First-principles data

Crystal; Space group; Method; Volume [Å³ per atom]; lab value
FeRhO2(OH)2; R3m, No. 160; r2SCAN+rVV10; 9.2; -
monoclinic arsenic telluride; -; rev-vdW-DF2; 28.8; volume 28.45 Å³/atom (diffraction)
NaTlO2; I-42d, No. 122; r2SCAN+rVV10; 15.4; -
CrMoSiO6; P42nm, No. 102; r2SCAN+U; 9.6; -
YAl3O6; C2/m, No. 12; r²SCAN; 10.9; -
YAgMgTe3; R3m, No. 160; r²SCAN; 32.5; -
Nb4MoGaAl2; Fmmm, No. 69; r²SCAN; 16.7; -
BiInSe2; P4/mmm, No. 123; r2SCAN+rVV10; 26.9; -
MoO3; Cm; r2SCAN+rVV10; 15.7; MoO3 (Pnma): volume 12.69 Å³/atom (diffraction)
InTe; P63/mmc; HSE06+D3; 33.9; InTe (Fm-3m): volume 29.22 Å³/atom (diffraction)
rhombohedral phosphorus; -; r2SCAN+rVV10; 15.8; P (Cmce): volume 19.03 Å³/atom (293 K, diffraction)
SnS2; R-3m; HSE06+D3; 21.8; -
Mo2O5F2; Cm, No. 8; r2SCAN+rVV10; 13.4; -
Sn2SbAsTe2; P3m1, No. 156; r2SCAN+rVV10; 29.7; -
PbSn2Po3; I4/mmm, No. 139; r2SCAN+rVV10; 34.6; -
Cu6GeSi; Fm-3m, No. 225; r²SCAN; 12.0; -
Ca2TaNbO4F2; Ima2, No. 46; r²SCAN; 12.7; -
HgGe5Si2SbAs; Imm2, No. 44; HSEsol; 23.7; -
β-indium(III) iodide; -; r²SCAN; 47.4; -
Ag3CuBe2Si2Se8; P-4, No. 81; r²SCAN; 21.7; -
CrZrV2O6; R3, No. 146; r²SCAN; 10.7; -
LiTiNbO5; I4/m; r²SCAN; 12.3; -
NbV2O3; P4/mmm, No. 123; r²SCAN; 11.0; -
BeAl3As3Te; Pmn21; HSEsol; 22.4; -
AgCuO2; C2/m; r2SCAN+U; 11.9; AgCuO2 (R-3m): volume 12.39 Å³/atom (diffraction)
Pd2AuBe3; P-3m1, No. 164; r²SCAN; 11.7; -
MgSb2O4; P42/mbc, No. 135; r²SCAN; 15.4; -
CsMgAl2F9; C2/c; r²SCAN; 12.6; -
SrGe2O5; P-1, No. 2; PBE0; 12.0; -
Pt2Cu3; P63/mmc, No. 194; r²SCAN; 13.3; -
delafossite CuRhO2; -; r2SCAN+U; 11.7; volume 11.71 Å³/atom (diffraction)
In2GaAl2O6N; P63mc, No. 186; r²SCAN; 11.0; -